Calculated properties

trigonal sodium hexafluoroiridate(IV) [P3̄1m], (0001)-plane biaxial strain: +0.5% by PBEsol -> volume per atom 13 A^3/atom
monoclinic Fe₂Mn [C2/m], uniaxially strained by +3% along [010] by PBEsol -> magnetization M 0.0 μB per atom
orthorhombic LaBiIn₂O₆ [Pmn2₁] by PBEsol -> ΔHf -2.0 eV per atom
monoclinic C₂H₄O₂SSe [Pc], uniaxially strained by -3% along [010] by LMBJ -> computed lowest direct band-gap energy E_dir 4.864 eV
monoclinic GaAs₃Sb₄Se₄Te₈ [Pm] by HSE06+D3(BJ) (remark: doubtful: the gap is so narrow that the bands may be crossed or inverted) -> computed lowest direct band-gap energy E_dir 0.363 eV
monoclinic ordered SnSe₀.₇₅S₀.₂₅ [C2] by revTPSS (remark: doubtful: it includes the strain energy of another functional's geometry) -> ΔHf -0.3 eV per atom
triclinic C₁₂H₁₂Cl₁₂ [P1̄] by rVV10 -> ΔHf -0.2 eV per atom
Li2TlICl2 [I-42m] by HSE06 -> volume per atom 27 A^3/atom
C10H8N6 [P21], at 0.5 GPa by HSE06+D3 -> lattice parameter a 5.461 Å, b-axis lattice constant 8.781 Å, c 10.13 Å, mass density 1.455 g cm⁻³, mean nearest-neighbour (NN) spacing 1.161 Å, shortest H–X distance (X in the first shell) 1.074 Å [experiment: C10H8N6 (P21): a = 5.541, b = 8.931, c = 10.292 Å (single crystal, 172 K, single-crystal X-ray diffraction, on the paper's own axes)]
V2MoFe [Fm-3m] by r2SCAN+SOC -> density of states within about 0.2 eV of the Fermi energy 0.396 states/eV per atom
cubic TiCo₂Ge [Pm3̄m] by PET-OMat-S (machine-learned potential) -> G_VRH 68.51 GPa, VRH Young's modulus 179.6 GPa, maximum zone-centre phonon frequency ω_max of the modelled cell 314.1 cm⁻¹, E − E(Fm3̄m ordering) 150.8 meV/atom, ν_VRH 0.311
tetragonal Nb₂AlW₁₂ [I4/m] by HSE06 -> volume per atom 16 A^3/atom
monoclinic C₂H₄N₂Te₂ [P2₁/c], same cell size and shape as C₂H₄N₂Se₂ by LDA -> CBM effective mass 0.88 m_0
VNiCoGa [F-43m] by PBEsol -> magnetization M 0.3 μB per atom
rhombohedral Sb [R-3m], +3% shear strain between [11-20] and [0001] by PET-OMat-S+D3(BJ) (machine-learned potential) -> strain energy 2.698 meV/atom, shear stress σs 0.936 GPa
rhombohedral Ba₆Mn₂N₆O [R3̄] by PET-OMat-S (machine-learned potential) -> softest optical mode frequency at q = 0 (negative if unstable) 54.15 cm⁻¹